Computed values

When cubic BaNbO3 (pressurized to 5 GPa) is calculated with PET-OMAD-S (machine-learned potential), the volume is 13.2 Å³/atom. Measurements on BaNbO3 (Pm-3m) at ambient pressure find a volume of 13.18 Å³/atom (diffraction).
When tetragonal W2B (ditungsten boride) [I4/mcm, No. 140] ((110)-plane biaxial strain: -0.75%) is calculated with PET-OMAD-S (machine-learned potential), the volume is 12.0 Å³/atom. Experiment gives unstrained W2B (I4/mcm) a volume of 12.26 Å³/atom (diffraction).
When orthorhombic TaMnIrNi [Pmmm, No. 47] is calculated with DFT-r2SCAN, the net magnetic moment is 0.70 μB/atom.
We ran DFT-PBEsol on tetragonal Sc3IrRuTl [I4/mmm, No. 139] and found that its density of states within about 0.4 eV of the Fermi level is 0.382 states/eV per atom, its shear modulus (Hill average) is 61.63 GPa, its Young's modulus (Hill average) is 157.5 GPa, its highest zone-centre vibration of the computed cell is 326.4 cm⁻¹, its energy of mixing from Sc3Ru2Tl and Sc3Ir2Tl in the P4/mmm structure is -22.89 meV/atom and its Poisson's ratio (Hill average) is 0.278.